| Compound | Space group | Case | experimental value | Method | Result |
|---|---|---|---|---|---|
| (100)-oriented CoPt2Ni surface | I4/mmm, No. 139 | 5.7 Å film | - | PBEsol+DMFT | maximum long-time d-shell magnetic moment in the paramagnetic phase 1.874 μ_B; maximum instantaneous local moment of a d shell 2.009 μ_B |
| NaGaSi | P6_3/mmc, No. 194 | - | - | SevenNet-0 (machine-learned potential) | wavenumber of the lowest-lying optical phonon at the Brillouin zone centre (negative if imaginary) 37.62 cm-1 |
| MgAu5Bi | P4/mmm, No. 123 | - | - | HSE03 | density of states within about 0.4 eV of the Fermi energy 0.319 states/eV per atom |
| CoS2O6F2 (cobalt(II) fluorosulfate) | P-3, No. 147 | neutral fluorine monovacancy, 33-atom cell | - | CAM-B3LYP | calculated E_LUMO − E_HOMO 5.856 eV; net μ_spin per cell 8 μ_B; maximum spin magnetic moment on a single atom 2.705 μ_B |
| AgAuGa2Se4 | I-4, No. 82 | cadmium replacing gallium (site 1 of 2), 1 in 10 | - | DFT-HSE06 | substitutional energy 1.08 eV |
| Cd2Hg4S3Se3 | Cm, No. 8 | - | - | DFT-r2SCAN | energy at which optical absorption first reaches 10 per micrometre 1.857 eV; reflectance R at λ = 589 nm 27.17 %; n at 589 nm 2.993; Im(ñ) at 589 nm 0.703; n at 193 nm 1.745; Im(ñ) at 193 nm 1.357 |
| (100)-oriented Rb2AgPS4 surface | P-1, No. 2 | 11.5 Å film | bulk Rb2AgPS4 (P-1): band gap 2.6 eV (298 K, diffuse reflectance) | mBEEF | calculated VBM–CBM gap 2.94 eV |
| (110)-oriented TaRuCoZn surface | F-43m, No. 216 | 8.5 Å film | - | SevenNet-0 (machine-learned potential) | surface energy σ 1.68 J/m2 |